DFT results

We ran r2SCAN+D3 on KEuPSe4 [No. 11] and found that its spin moment per Eu atom is 6.84 μ_B.
When hexagonal cadmium monosulfide is calculated with r²SCAN, the theoretical direct gap E_g^dir is 1.63 eV. As measured, it has a band gap of 2.42 eV.
We ran optB86b-vdW on CsDyCdSe3 [No. 63] and found that its unit-cell edge length a is 4.240 Å, its unit-cell parameter b is 15.821 Å and its c-axis lattice parameter is 11.039 Å. Measurements on it find a = 4.242, b = 15.827, c = 11.083 Å (153 K, diffraction, on the paper's own axes).
We ran PBE0 on kesterite-type CZGeSe and found that its theoretical E_g is 1.78 eV. In the lab, it shows a band gap of 1.38 eV (powder, diffuse reflectance).
When Rb3Nb2AsSe11 [No. 9] is calculated with revPBE+D3, the enthalpy of formation is -0.69 eV/atom.
We ran BEEF-vdW on enargite-type copper(I) tetrathiophosphate and found that its unit-cell edge length a is 7.349 Å, its unit-cell parameter b is 6.400 Å and its c-axis lattice parameter is 6.140 Å. Experimentally, it has a = 7.289, b = 6.334, c = 6.083 Å (single crystal, 296 K, single-crystal XRD, on the paper's own axes).
When Fe3Al2Si3O12 garnet is calculated with DFT-LDA, the bulk modulus B_0 is 185 GPa. Measurements on it find a bulk modulus of 174 GPa (almandite garnet, isothermal, high-pressure X-ray diffraction).
We ran AM05 on body-centered cubic elemental tantalum and found that its magnetic moment per atom is 0.00 Bohr magnetons per atom.
We ran SCAN on BaCuSeF [No. 129] and found that its cell volume per atom is 20.3 Å^3/atom.
When Y3Ga5O12 (YGG) [No. 230] is calculated with HSEsol, the high-frequency relative permittivity is 3.68. When Y3Ga5O12 (Ia-3d) is measured, the electronic permittivity is 3.72 (garnet).
We ran vdW-DF2 on CeCoIn5 [No. 123] and found that its unit-cell edge length a is 4.809 Å and its c-axis lattice parameter is 7.833 Å. When CeCoIn5 (P4/mmm) is measured, a = 4.601, c = 7.54 Å (tetragonal).
We ran r2SCANh on BaLa2In2S7 [No. 55] and found that its theoretical direct gap E_g^dir is 2.35 eV.